Computed values

## rhombohedral tantalum telluride TaTe2 [R-3m], under uniaxial strain of +1.5% in the [11-20] direction
LDA results
D(E) averaged from about 0.2 eV below to about 0.2 eV above EF: 0.651 states/eV per atom
avg. Fermi velocity vF: 4.873 10⁵ m/s
E(ε) − E(0): 1.890 meV/atom
uniaxial normal stress (compression negative): 1.577 GPa

## TiZn2 [P63/mmc], -1.5% uniaxial strain along [11-20]
PBE results
atomic volume: 15.1 Å3/atom
observed: unstrained TiZn2 (P63/mmc): volume 15.19 Å³/atom (diffraction)

## cubic intermetallic MgGd [Pm-3m], fixed MgSc cell
PBEsol results
magnetic moment: 3.70 μ_B/atom

## delafossite CuTaN2 [R-3m], -1.6% biaxial strain in the (10-10) plane
PBE results
remark: doubtful
effective mass of electrons: 0.38 m0